Computed values

Compound & Symmetry & System & Functional & Remark & Result & measured \\
\hline
ZrV2N3 & P4/mmm & on the lattice of ZrTi2N3 & r2SCAN+rVV10 & - & density of electronic states g(E) within roughly 0.4 eV on either side of the Fermi level 0.582 states/eV per atom; spin polarization near the Fermi level 59.64 %; maximum spin magnetic moment on a single atom 1.714 μ_B & - \\
Ga$_{3}$AlN$_{2}$SbP & Cm & - & DFT-PBEsol & - & ΔE$_{f}$ -0.1 eV atom⁻¹ & - \\
Pd$_{3}$CuAg$_{2}$O$_{6}$ & P2/m & on the lattice of Pd3Ag2AuO6 & DFT-r2SCAN & - & wavenumber of the lowest-lying optical phonon at the Brillouin zone centre (negative if imaginary) 80.43 cm-1 & - \\
RhCu$_{2}$Zn$_{4}$ & I4/mmm & on the lattice of RhPt2Zn4 & DFT-r2SCAN & - & density of electronic states g(E) within roughly 0.2 eV on either side of the Fermi level 0.296 states/eV per atom & - \\
CsKNaH2F & I4mm & - & SevenNet-0 (machine-learned potential) & doubtful: the cell and its end members may not have kept one structure & E$_{mix}$ (ref. CsNa$_{2}$H$_{2}$F and CsK$_{2}$H$_{2}$F, both Immm) -4.650 meV atom⁻¹ & - \\
In$_{3}$GaP$_{3}$Bi & Cm & - & MACE-MPA-0 (machine-learned potential) & - & cell volume per atom 28 Å3/atom & - \\
InGeSb & Cm & on the lattice of InGeBi & DFT-PBEsol & without LO-TO splitting & highest-frequency Γ mode without LO–TO splitting 98 cm-1 & - \\
2H-VTe$_{2}$ & - & - & r2SCAN+rVV10 & - & lattice parameter along the a axis 3.607 Å; c-axis lattice parameter 13.93 Å; calculated density 6.479 g cm⁻³; average nearest-neighbour interatomic distance 2.709 Å & - \\
K2NiF4-type Ca2SiO4 & I4/mmm & +2.4% uniaxial strain along [110] & rigid-ion Morse (force field) & - & energy relative to the unstrained structure 4.629 meV atom⁻¹; applied uniaxial stress (σ > 0 for tension) 5.392 GPa & - \\
3R-WS$_{2}$ & - & - & r2SCAN+rVV10 & - & cell volume per atom 18 Å3/atom & volume 17.74 Å³/atom (diffraction) \\
L12 Fe$_{3}$Ge & - & -1% uniaxial strain along [111] & PBEsol+DMFT & - & highest long-lived on-site d-electron moment in the paramagnetic (PM) phase 1.732 μ_B; largest instantaneous d-shell moment m$_{inst}$ 2.298 μ_B; quasiparticle mass renormalization 4.628 & - \\
ZrIn$_{2}$Ga & I4/mmm & - & DFT-PBEsol & - & elastic Debye temperature θ$_{D}$ 340.4 K & - \\
α-Co & P6$_{3}$/mmc & +1% uniaxial strain along [1-100] & DFT-r2SCAN & - & density of electronic states g(E) within roughly 0.2 eV on either side of the Fermi level 0.773 states/eV per atom; spin polarization near the Fermi level -67.92 %; maximum spin magnetic moment on a single atom 1.828 μ_B; energy relative to the unstrained structure 0.686 meV atom⁻¹; applied uniaxial stress (σ > 0 for tension) 2.122 GPa & unstrained Co (P63/mmc): ordered moment 1.71 μB (powder, for Co) \\
Cs$_{2}$Cu$_{2}$Cl$_{2}$IBr & Amm2 & - & DFT-r2SCAN & - & electron effective mass m* 0.33 mₑ & - \\
SnS2 & Pna21 & - & DFT-HSE06 & - & calculated band gap E$_{g}$ 2.9 eV & SnS2 (P-3m1): band gap 2.1 eV (n-type) \\
Cs$_{2}$KRbAu$_{2}$P$_{2}$ & Pm & at 8 GPa & DFT-HSE06 & - & calculated smallest valence-to-conduction band gap at the same k-point 1.217 eV & - \\
Sc$_{2}$InN$_{3}$ & P$\bar{3}$m1 & - & r2SCAN+rVV10 & doubtful: it includes the strain energy of another functional's geometry & ΔE$_{f}$ -1.5 eV atom⁻¹ & - \\
CaPbF6 & Fm-3m & at 6 GPa & DFT-r2SCAN & without LO-TO splitting & highest-frequency Γ mode without LO–TO splitting 654 cm-1 & - \\
SrTeO$_{4}$ & R$\bar{3}$m & - & DFT-PBEsol & doubtful: the cell is unstable against strain in DFT & elastic stiffness c11 157.0 GPa; elastic stiffness c12 177.8 GPa; elastic stiffness c13 88.07 GPa; elastic stiffness c33 212.7 GPa; elastic stiffness c44 97.54 GPa & - \\
CaS$_{2}$ & Immm & - & DFT-r2SCAN & - & calculated smallest valence-to-conduction band gap at the same k-point 1.977 eV & - \\
K2SeS & P63mc & +4.5% biaxial strain in the (0001) plane & MACE-MPA-0 (machine-learned potential) & - & cell volume per atom 36 Å3/atom & - \\
NiCuC$_{4}$N$_{4}$ & Cmcm & - & rev-vdW-DF2+U & - & maximum spin magnetic moment on a single atom 0.684 μ_B & - \\
KAg$_{2}$SbSe$_{4}$ & I$\bar{4}$2m & - & PET-OMat-S (machine-learned potential) & - & ΔE$_{f}$ -0.4 eV atom⁻¹ & - \\
Y$_{2}$Cu$_{2}$Ga & Cmmm & - & DFT-PBEsol & - & cell volume per atom 19 Å3/atom & - \\